BiMn2O2(AsO4) [Pnma, orthorhombic]; HSE06; optical dielectric constant: 3.76; refr. index: 1.94; birefringence Δn: 0.121; sub-bandgap reflectance: 0.102; electronic polarisability: 16.0 Å³ per formula unit
BaCeN2 [P6_3/mmc, hexagonal]; r2SCAN; optical dielectric constant: 9.51; ionic dielectric constant: 59.5; refr. index: 3.08; birefringence Δn: 0.025; sub-bandgap reflectance: 0.260; electronic polarisability: 13.0 Å³ per formula unit
GaCr(BO3)2 [R-3, rhombohedral]; HSE06; optical dielectric constant: 3.70; refr. index: 1.92; birefringence Δn: 0.101; sub-bandgap reflectance: 0.100; electronic polarisability: 9.75 Å³ per formula unit
half-Heusler LuPtSb; HSE06; optical dielectric constant: 16.9; refr. index: 4.11; birefringence Δn: 0.000; sub-bandgap reflectance: 0.371; electronic polarisability: 13.8 Å³ per formula unit
kieserite-type NiSeO4·H2O; HSE06; optical dielectric constant: 2.96; refr. index: 1.72; birefringence Δn: 0.102; sub-bandgap reflectance: 0.070; electronic polarisability: 8.79 Å³ per formula unit
Bi13O20 [I23, cubic]; HSE06; optical dielectric constant: 5.64; refr. index: 2.38; birefringence Δn: 0.000; sub-bandgap reflectance: 0.166; electronic polarisability: 79.7 Å³ per formula unit
Hg3H2As2O8 [C2/c, monoclinic]; HSE06; optical dielectric constant: 3.95; refr. index: 1.99; birefringence Δn: 0.331; sub-bandgap reflectance: 0.109; electronic polarisability: 23.6 Å³ per formula unit
RuO(SO4) [C2/c, monoclinic]; r²SCAN and HSE06; optical dielectric constant: 9.14; ionic dielectric constant: 13.0; refr. index: 3.02; birefringence Δn: 2.596; sub-bandgap reflectance: 0.253; electronic polarisability: 14.0 Å³ per formula unit
BaAg2O4 [I41/a]; r2SCAN; optical dielectric constant: 7.00; ionic dielectric constant: 4.31; refr. index: 2.64; birefringence Δn: 0.572; sub-bandgap reflectance: 0.204; electronic polarisability: 16.8 Å³ per formula unit
skutterudite Co2Ge3S3; r2SCAN; optical dielectric constant: 15.8; ionic dielectric constant: 6.22; refr. index: 3.97; birefringence Δn: 0.006; sub-bandgap reflectance: 0.357; electronic polarisability: 25.4 Å³ per formula unit
Bi2ZnO4 [C2/m]; r2SCAN; optical dielectric constant: 5.33; refr. index: 2.31; birefringence Δn: 0.286; sub-bandgap reflectance: 0.156; electronic polarisability: 14.9 Å³ per formula unit; max. polar LO freq.: 588 1/cm
Y3RuO7 [C222_1, orthorhombic]; r²SCAN and HSE06; optical dielectric constant: 4.98; ionic dielectric constant: 21.2; refr. index: 2.23; birefringence Δn: 0.026; sub-bandgap reflectance: 0.145; electronic polarisability: 19.3 Å³ per formula unit
Ba5Ta2O10 [Cmc2_1, orthorhombic]; r2SCAN (remark: has imaginary modes); optical dielectric constant: 3.94; refr. index: 1.98; birefringence Δn: 0.058; sub-bandgap reflectance: 0.109; electronic polarisability: 34.5 Å³ per formula unit; max. polar LO freq.: 802 1/cm
Ca3Al3SbSi2O14 [P321, trigonal]; r2SCAN; optical dielectric constant: 2.96; ionic dielectric constant: 11.1; refr. index: 1.72; birefringence Δn: 0.010; sub-bandgap reflectance: 0.070; electronic polarisability: 25.9 Å³ per formula unit
cubic perovskite RbPbCl3 [Pm-3m, cubic]; HSE06; optical dielectric constant: 3.42; refr. index: 1.85; birefringence Δn: 0.000; sub-bandgap reflectance: 0.089; electronic polarisability: 18.8 Å³ per formula unit
BaZnF4 [Pnma, orthorhombic]; r2SCAN; optical dielectric constant: 2.42; ionic dielectric constant: 8.72; refr. index: 1.56; birefringence Δn: 0.028; sub-bandgap reflectance: 0.047; electronic polarisability: 6.78 Å³ per formula unit; vs measured: BaZnF4 (Cmc21): refractive index 1.5214 (at 589 nm, greatest principal value)
Bi4Ti3O12 [Aea2, orthorhombic]; HSE06; optical dielectric constant: 5.75; refr. index: 2.40; birefringence Δn: 0.076; sub-bandgap reflectance: 0.169; electronic polarisability: 35.9 Å³ per formula unit; vs measured: Bi4Ti3O12 (phase not stated): refractive index 2.59 (single crystal)
O3-NaCoO2; HSE06; optical dielectric constant: 4.53; refr. index: 2.13; birefringence Δn: 0.529; sub-bandgap reflectance: 0.130; electronic polarisability: 4.80 Å³ per formula unit
HgC10N2H8Br2 [Cmmm, orthorhombic]; r²SCAN and r²SCAN+rVV10 (remark: has imaginary modes); optical dielectric constant: 3.54; ionic dielectric constant: 3.00; refr. index: 1.88; birefringence Δn: 0.352; sub-bandgap reflectance: 0.094; electronic polarisability: 31.1 Å³ per formula unit
CaAg2TiF8 [P2/m, monoclinic]; r2SCAN (remark: has imaginary modes); optical dielectric constant: 2.75; refr. index: 1.66; birefringence Δn: 0.121; sub-bandgap reflectance: 0.061; electronic polarisability: 15.9 Å³ per formula unit; max. polar LO freq.: 668 1/cm
LaP5 [P2_1/m, monoclinic]; HSE06; optical dielectric constant: 10.1; refr. index: 3.18; birefringence Δn: 0.242; sub-bandgap reflectance: 0.272; electronic polarisability: 23.9 Å³ per formula unit
Zn2SnGeP4 [I-4]; HSE06; optical dielectric constant: 9.72; refr. index: 3.12; birefringence Δn: 0.024; sub-bandgap reflectance: 0.265; electronic polarisability: 30.2 Å³ per formula unit
Ba2Gd(BO3)2Cl [P2_1/m, monoclinic]; r²SCAN and HSE06; optical dielectric constant: 3.03; ionic dielectric constant: 8.62; refr. index: 1.74; birefringence Δn: 0.087; sub-bandgap reflectance: 0.073; electronic polarisability: 18.9 Å³ per formula unit
SrB2O4 [Pbcn]; r2SCAN; optical dielectric constant: 2.64; ionic dielectric constant: 3.70; refr. index: 1.63; birefringence Δn: 0.134; sub-bandgap reflectance: 0.057; electronic polarisability: 7.26 Å³ per formula unit; vs measured: refractive index 1.66 (powder, at 589 nm, greatest principal value, grain immersion)
La2O3 [R-3c, rhombohedral]; r2SCAN; optical dielectric constant: 4.20; ionic dielectric constant: 17.4; refr. index: 2.05; birefringence Δn: 0.042; sub-bandgap reflectance: 0.118; electronic polarisability: 10.9 Å³ per formula unit; vs measured: La2O3 (P-3m1): electronic permittivity 4 (refractive index squared), refractive index 1.89 (at 2000 nm)
HfVF6 [Fm-3m, cubic]; r²SCAN+U and HSE06 (remark: has imaginary modes); optical dielectric constant: 2.07; ionic dielectric constant: 2.26; refr. index: 1.44; birefringence Δn: 0.000; sub-bandgap reflectance: 0.033; electronic polarisability: 8.50 Å³ per formula unit
Al(TeO3)F [P2_1/c, monoclinic]; HSE06; optical dielectric constant: 3.42; refr. index: 1.85; birefringence Δn: 0.125; sub-bandgap reflectance: 0.089; electronic polarisability: 7.79 Å³ per formula unit
SmBi2O4I [P4/mmm, tetragonal]; HSE06; optical dielectric constant: 5.72; refr. index: 2.39; birefringence Δn: 0.200; sub-bandgap reflectance: 0.168; electronic polarisability: 22.1 Å³ per formula unit
CaWON2 [Pmc2_1, orthorhombic]; r2SCAN (remark: has imaginary modes); optical dielectric constant: 7.26; refr. index: 2.69; birefringence Δn: 0.686; sub-bandgap reflectance: 0.210; electronic polarisability: 10.4 Å³ per formula unit; max. polar LO freq.: 1036 1/cm
TiPtSi [F-43m, cubic]; r2SCAN; optical dielectric constant: 16.3; ionic dielectric constant: 5.26; refr. index: 4.03; birefringence Δn: 0.000; sub-bandgap reflectance: 0.363; electronic polarisability: 10.1 Å³ per formula unit
BaCu(SeO3)2 [C2/c, monoclinic]; r²SCAN and HSE06; optical dielectric constant: 3.15; ionic dielectric constant: 4.33; refr. index: 1.77; birefringence Δn: 0.209; sub-bandgap reflectance: 0.078; electronic polarisability: 16.6 Å³ per formula unit
Mg2Te3O8 [C2/c, monoclinic]; r2SCAN; optical dielectric constant: 3.69; ionic dielectric constant: 11.2; refr. index: 1.92; birefringence Δn: 0.258; sub-bandgap reflectance: 0.099; electronic polarisability: 21.4 Å³ per formula unit